With GGA-PBE, we obtain for AlLu (space group Cmcm, No. 63) a total magnetic moment per atom of 0.00 μB per atom.

Calculations on MnAgNaTe2 (space group Fdd2, No. 43) with r2SCAN meta-GGA yield a total magnetic moment per atom of 0.00 μB per atom.

Calculations on FeGaO(PO4) (space group C2/m) with r2SCAN meta-GGA yield a compression modulus of 81 GPa.

With r2SCAN meta-GGA, we obtain for NiYGe (space group Pnma, No. 62) a cell volume per atom of 17.6 Å³ per atom.

With r2SCAN meta-GGA, we obtain for MnP (space group P213) (no spin) a theoretical density of 6.43 g cm⁻³ and an atomisation energy per atom of 3.62 eV/atom. In the lab, MnP (Pnma) shows a density of 5.776 g/cm³ (X-ray).

Calculations on MgCaSi (space group Pnma, No. 62) with r2SCAN meta-GGA yield a compression modulus of 53 GPa.

With r²SCAN+rVV10, we obtain for Ga2SrTe4 (space group Cccm, No. 66) a calculated bandgap of 0.67 eV. Experimentally, Ga2SrTe4 (I4/mcm) has a band gap of 0.93 eV (powder, 295 K, diffuse reflectance).

With r²SCAN+U, we obtain for NaTl2FeO6 (space group P21/c) a cell volume per atom of 11.9 Å³ per atom.

With r2SCAN meta-GGA, we obtain for RbCsO (space group R3m, No. 160) a cell volume per atom of 31.5 Å³ per atom.

With diffusion Monte Carlo on cohesion (with LDA's fixed nodes), we obtain for BaMg2Sb2 (space group P-3m1) a cohesive energy E_coh from diffusion quantum Monte Carlo of 2.99 eV/atom.

Calculations on AlZr2N MAX phase with r2SCAN meta-GGA yield a compression modulus of 151 GPa.

With HSE06+D3, we obtain for SrHBr (space group P4/nmm, No. 129) a total magnetic moment per atom of 0.00 μB per atom.